crystal; space group; case; theory; remark; result; measured
Ga4PAsBi2; Cm; -; DFT-LDA; -; calculated band gap 0.00 eV; -
NiCoSi2; Pmm2; -; GGA-PBEsol; -; volume 11.1 Å³/atom; -
CsSnBrCl2; P4/mmm; -; HSE06@PBE; -; calculated band gap 1.07 eV; CsSnBrCl2 (alloy, Pm-3m): band gap 2.42 eV (diffuse reflectance)
niobium disulphide; -; 2D slab; PBE+D2; doubtful: it includes the strain energy of another functional's geometry; energy of formation -1.00 eV/atom; -
WMoSe2S2; P3m1; 2 + 2 superlattice; GFN1-xTB (tight binding); -; volume 18.3 Å³/atom; -
Zn2AuPtY2; P4mm; 2:2 superlattice; GGA-PBE; doubtful: it includes the strain energy of another functional's geometry; energy of formation -0.65 eV/atom; -
Na2Cs2TeS; P4mm; 1:1 superlattice; PET-MAD-S 1.6 (machine-learned potential); -; elastic Debye temperature 167.0 K; -
TiNbCo2Pt2Al2; Pmmm; 2 + 2 superlattice; DFT-LDA; doubtful: the average over energy may be far from the value at the Fermi level itself, and can even change the other way; density of states within about 0.4 eV of the Fermi level 0.996 states/eV per atom; -
In2CuNaI8; P3m1; 2:2 superlattice; PBE+D3(BJ); -; energy of formation -0.67 eV/atom; -
TiTaZr2Si4; Pm; 2:2 superlattice; GGA-PBE; -; density of states within about 0.4 eV of the Fermi level 0.403 states/eV per atom; -
Zn2PBr; -; 2D slab, bilayer, parallel stacking, Br over Br; PBE+D3(BJ); doubtful: the gap is so narrow that the bands may be crossed or inverted; calculated smallest direct gap 0.088 eV; -
VNbTa4N6; P-6; 2:2 superlattice; SevenNet-0 (machine-learned potential); -; energy of formation -0.92 eV/atom; -
zirconium nitride bromide; -; 2D slab, 2L, parallel, top-layer Br over bottom-layer N; PBE+D3(BJ); -; binding energy of the two layers 0.303 J/m²; -
cadmium(II) chloride; -; 2D slab; HSE06@PBE; -; electron affinity 3.61 eV; -
LuYO3; P3m1; 1:1 superlattice; MACE-MPA-0 (machine-learned potential); -; elastic Debye temperature 354.7 K; -
TaS2; -; sheet, two layers, turned 180°, S over a hollow; PBE+D3(BJ); -; "density of states within about 0.2 eV of the Fermi level 0.738 states/eV per atom; binding energy of the two layers 0.548 J/m²"; -